## alpha-MgH2 (P42/mnm)
MACE-MPA-0 (a learned potential that was trained on PBE), at its own relaxed structure and not DFT's results
average volume per atom: 10.1 Å3/atom
experiment: volume = 10.27 Å³/atom (diffraction)

## defect chalcopyrite HgGa2Se4
RPBE results
average volume per atom: 28.7 Å3/atom

## thortveitite-type Mn2P2O7 (C2/m)
r2SCAN0 results
theoretical smallest direct band-gap energy Eg,dir: 6.70 eV

## Heusler Ru2MnSi (Fm-3m)
r2SCAN0 results
a: 5.876 angstrom
experiment: a = 5.887 Å (powder)